formula & space group & case & observed & method & result \\
\hline
In6SbAs4P & Cm & - & - & GFN1-xTB (tight binding) & volume 28.7 Å³ per atom \\
TlGaSeTe & P3m1 & 2D form, 2L & - & DFT-LDA & computed smallest direct gap 0.690 eV \\
CdHgTe2 & Pmc2_1 & (110) facet, t_film = 11.9 Å & - & r²SCAN+D4 & electron affinity 4.22 eV \\
TiNbC2 & R-3m & (10-10) surface, 3.6 Å film & - & GGA-PBEsol & work function 3.66 eV \\
Ta2NbC3 & Immm & - & - & PET-MAD-S 1.6 (machine-learned potential) & shear modulus (Hill average) 137.8 GPa; Young's modulus (Hill average) 348.0 GPa; highest zone-centre vibration of the computed cell 588.5 cm⁻¹; energy of mixing from TaC and NbC in the Fm-3m structure -13.51 meV/atom; Poisson's ratio (Hill average) 0.263; longitudinal speed of sound in a polycrystal 5.934 km/s \\
AuIn4 & Ccce & (110) facet, t_film = 11.4 Å & - & GGA-PBE & work function 3.97 eV \\
InAlO3 & R-3 & N substituting for O, on 1 of 24 sublattice sites & - & r²SCAN & lattice constant a 5.116 Å; lattice constant c 14.05 Å; mean distance from the doped site to its 3 nearest neighbours 2.027 Å; change in volume per atom 0.614 % \\
Zr4CN3 & R-3m & - & - & GGA-PBE & lattice constant a 3.275 Å; lattice constant c 32.07 Å \\
Y2Sc2AlN5 & R3m & Ca substituting for Y (site 1 of 2), on 1 of 6 sublattice sites & - & GGA-PBEsol & substitution energy 2.41 eV \\
BiSbSeTe2 & R3m & - & - & DFT-LDA & computed widest gap near the Fermi level 0.204 eV; computed gap between filled and empty levels 0.204 eV \\
SrCd2P2 & - & thin (0001)-oriented layer, film thickness ~15 Å, plane indexed on the ordered lattice & - & HSE06@PBE & electron affinity 3.24 eV \\
W2Se3Te & P-3m1 & neutral Te vacancy defect, 36-atom host supercell & - & HSE06@PBE & computed widest gap near the Fermi level 1.147 eV; computed gap between filled and empty levels 1.147 eV \\
rock-salt RbCl & - & (001) facet, t_film = 13.1 Å & RbCl (Fm-3m): electron affinity 0.5 eV (film, photoelectric yield with synchrotron radiation) & r²SCAN+D3(BJ) & electron affinity 0.78 eV \\
GdInN2 & R-3m & - & - & GGA-PBE & formation energy -0.66 eV per atom \\
CdCl2 & R-3m & 2D form, layer count 1 & - & vdW-DF-cx & hole mass (harmonic mean over directions) 1.098 m_e \\
Fe2Pt3Ni3 & Pmm2 & - & - & PET-OMat-S (machine-learned potential) & formation energy -0.17 eV per atom \\